## aluminum gallium oxide AlGaO3 (R3c), (11-20) surface plane, 7.3 Å film
DFT (PBE) results
remark: doubtful: it includes the strain energy of another functional's geometry
surface energy: 1.73 J/m2

## ZnGeN2 (R-3m), neutral Ge vacancy, 28-atom cell
DFT-LDA results
remark: doubtful: the moment doesn't fit the electron count, so bands are partly filled on this k-mesh
net spin moment of the cell: 1.415 μB
largest spin moment on one atom: 0.139 μB

## lithium chromium sulfide LiCrS2 (C2/m), substitutional Ni on the Cr site (Ni_Cr), 1 in 8
revPBE results
net spin moment of the cell: 2 μB
largest spin moment on one atom: 2.835 μB

## LaNaOSe (R3m), neutral missing Se atom (V_Se), 28-atom cell
HSE06@PBE results
calculated widest gap near the Fermi level: 1.715 eV
calculated gap between filled and empty levels: 1.508 eV

## C4Si (R-3m)
r2SCAN meta-GGA results
lattice constant a: 2.770 Å
lattice constant c: 34.24 Å

## tantalum niobium hafnium carbide TaNb2HfC3 (R3m), (11-20) surface plane, 7.9 Å film
DFT (PBE) results
mean distance to the nearest neighbour: 2.129 Å
distance between the film's outermost nuclei: 6.690 Å
shortest distance between two atoms: 2.058 Å

## TaMoS2Te2 (P-6m2), neutral S vacancy, 24-atom cell
PBE+D3(BJ) results
remark: doubtful
density of states within about 0.4 eV of the Fermi level: 0.348 states/eV per atom

## Li-Zn compound LiZn (Pm-3m)
DFT (PBEsol) results
volume: 14.0 Å³/atom
observed: LiZn (Fd-3m): volume 15.14 Å³/atom (diffraction)

## PtZnO2 (P4/nmm), sheet, 1 layer
DFT (PBE) results
ionization energy: 5.69 eV

## NaLiTa2O6 (R3)
DFT (PBE) results
calculated widest gap near the Fermi level: 3.279 eV
calculated gap between filled and empty levels: 3.279 eV

## FeCo4Ni (P3m1), under +1% of biaxial strain in the (0001) plane
DFT (PBE) results
density of states within about 0.4 eV of the Fermi level: 1.028 states/eV per atom
spin polarisation near the Fermi level: -44.70 %
largest spin moment on one atom: 2.370 μB

## Mn-Pd-Zn compound MnPd4Zn (P21/m), (010) surface plane, 8.3 Å film
r2SCAN meta-GGA results
remark: not the ground state
net magnetic moment: 0.82 μB/atom

## demicheleite-(Br) (BiBrS)
HSE06@PBE results
calculated widest gap near the Fermi level: 2.688 eV
calculated gap between filled and empty levels: 2.688 eV
observed: optical gap 1.96 eV (optical absorption)

## tantalum palladium selenide Ta2PdSe6 (C2/m), free-standing 2D crystal, 2 layers
r2SCAN+D3(BJ) results
cleavage energy: 0.44 J/m2

## In6SSe5 (Cm), free-standing 2D crystal, 1 layer
PBE+D3(BJ) results
remark: doubtful
electron affinity: 4.32 eV

## monoclinic NbTe2 (C2/m), (010) surface plane, 7.3 Å film
DFT (PBEsol) results
work function: 4.91 eV